We ran RPBE on diamond cubic elemental silicon in Fd-3m and found that its Voigt–Reuss–Hill shear modulus is 61.90 GPa, its aggregate Young's modulus Y (VRH) is 149.4 GPa, its elastic stiffness c11 is 148.9 GPa, its elastic stiffness c12 is 52.75 GPa, its elastic stiffness c44 is 73.31 GPa and its ν_VRH is 0.206. When Si (Fd-3m) is measured, the shear modulus is 66.5 GPa, the Young's modulus is 160 GPa (diamond), the C11 is 165.77 GPa (diamond structure, 298 K), the C12 is 63.93 GPa (298 K), the C44 is 79.56 GPa (cubic, single crystal) and the Poisson's ratio is 0.22 (polycrystal, polysilicon).

When C2 Ge1 Si2 Sn1 in P3m1 is calculated with PET-OMAD-S (machine-learned potential), the Voigt–Reuss–Hill shear modulus is 63.49 GPa, the aggregate Young's modulus Y (VRH) is 162.0 GPa, the elastic stiffness c11 is 198.3 GPa, the elastic stiffness c12 is 78.03 GPa, the elastic stiffness c13 is 66.80 GPa and the elastic stiffness c33 is 272.6 GPa.